Calculated properties

V2Ti3N5 (R-3m), at 5 GPa
functional: DFT-r2SCAN
a-axis length: 2.950 Å
c-axis length: 35.94 Å
D_calc: 5.805 g/cc
nearest-neighbor distance averaged over all atoms: 2.076 Å
shortest N–neighbor distance in the first coordination shell: 2.065 Å
d_max from N to its first coordination shell: 2.108 Å

Fe4Co3 (R3), at 10 GPa
functional: DFT-PBE
a-axis length: 6.583 Å
c-axis length: 6.088 Å
D_calc: 8.725 g/cc
nearest-neighbor distance averaged over all atoms: 2.458 Å

As2OTe2 (P4/nmm), at 6 GPa
functional: PBE+D3(BJ)
a-axis length: 3.802 Å
c-axis length: 13.95 Å
D_calc: 6.934 g/cc
nearest-neighbor distance averaged over all atoms: 2.450 Å
shortest O–neighbor distance in the first coordination shell: 2.189 Å
d_max from O to its first coordination shell: 2.189 Å

Pb2ZrTiO6 (Pmm2), at 10 GPa
functional: DFT-r2SCAN
a-axis length: 3.969 Å
b lattice parameter: 7.868 Å
c-axis length: 4.120 Å
D_calc: 8.383 g/cc
nearest-neighbor distance averaged over all atoms: 2.029 Å
shortest Zr–neighbor distance in the first coordination shell: 1.954 Å

monoclinic NbAlO4 (C2/m), -4.5% biaxial strain in the (001) plane
functional: DFT-PBE
a-axis length: 11.70 Å
b lattice parameter: 3.622 Å
c-axis length: 6.770 Å
D_calc: 4.458 g/cc
nearest-neighbor distance averaged over all atoms: 1.821 Å
shortest Al–neighbor distance in the first coordination shell: 1.781 Å
experiment: NbAlO4 (C2/m): a = 12.156, b = 3.735, c = 6.489 Å (X-ray powder diffraction, on the paper's own axes)

Ni3Cu4 (I4/mmm)
functional: DFT-PBEsol
a-axis length: 2.487 Å
c-axis length: 24.64 Å
D_calc: 9.380 g/cc
nearest-neighbor distance averaged over all atoms: 2.464 Å
shortest Cu–neighbor distance in the first coordination shell: 2.477 Å
d_max from Cu to its first coordination shell: 2.527 Å

NbTa3C3Si (Immm)
functional: DFT-r2SCAN
a-axis length: 4.647 Å
b lattice parameter: 4.685 Å
c-axis length: 9.247 Å
D_calc: 11.54 g/cc
nearest-neighbor distance averaged over all atoms: 2.248 Å

NiTi7Si8 (Pm)
functional: DFT-PBEsol
a-axis length: 6.316 Å
b lattice parameter: 3.626 Å
c-axis length: 9.929 Å
D_calc: 4.520 g/cc
nearest-neighbor distance averaged over all atoms: 2.443 Å
∠(a, c) of the conventional cell: 92.20 °

Ga2PAs (Pmc21)
functional: DFT-PBE
a-axis length: 3.966 Å
b lattice parameter: 6.864 Å
c-axis length: 6.530 Å
D_calc: 4.583 g/cc
nearest-neighbor distance averaged over all atoms: 2.409 Å
shortest Ga–neighbor distance in the first coordination shell: 2.385 Å

InSc3Y3N7 (R3m), -1.5% biaxial strain in the (0001) plane
functional: DFT-PBEsol
a-axis length: 3.263 Å
c-axis length: 56.56 Å
D_calc: 5.869 g/cc
nearest-neighbor distance averaged over all atoms: 2.305 Å
shortest In–neighbor distance in the first coordination shell: 2.317 Å
d_max from In to its first coordination shell: 2.318 Å

ordered SnS0.2Se0.8 (R-3m)
functional: DFT-PBEsol
a-axis length: 4.179 Å
c-axis length: 51.10 Å
D_calc: 6.069 g/cc
nearest-neighbor distance averaged over all atoms: 2.945 Å
shortest Sn–neighbor distance in the first coordination shell: 2.888 Å
d_max from Sn to its first coordination shell: 2.971 Å

AlGaNP (R3m)
functional: DFT-PBE
a-axis length: 3.550 Å
c-axis length: 17.53 Å
D_calc: 3.689 g/cc
nearest-neighbor distance averaged over all atoms: 2.050 Å

AuTh (Cmcm), +1.5% biaxial strain in the (001) plane
functional: DFT-r2SCAN
a-axis length: 3.926 Å
b lattice parameter: 11.95 Å
c-axis length: 4.500 Å
D_calc: 13.50 g/cc
nearest-neighbor distance averaged over all atoms: 3.006 Å
shortest Au–neighbor distance in the first coordination shell: 2.908 Å

ZnTi3 (Pmm2), -1.5% biaxial strain in the (001) plane
functional: DFT-PBEsol
a-axis length: 2.738 Å
b lattice parameter: 4.587 Å
c-axis length: 4.957 Å
D_calc: 5.574 g/cc
nearest-neighbor distance averaged over all atoms: 2.738 Å
shortest Zn–neighbor distance in the first coordination shell: 2.738 Å

elpasolite K2LiScF6 (Fm-3m), at 6 GPa
functional: DFT-PBE
a-axis length: 7.990 Å
D_calc: 3.179 g/cc
nearest-neighbor distance averaged over all atoms: 2.157 Å
average K-site bond length (12 nearest neighbors): 2.825 Å

Ga3NPAs (Cm)
functional: DFT-PBEsol
a-axis length: 12.22 Å
b lattice parameter: 3.674 Å
c-axis length: 10.30 Å
D_calc: 5.207 g/cc
nearest-neighbor distance averaged over all atoms: 2.113 Å
∠(a, c) of the conventional cell: 114.9 °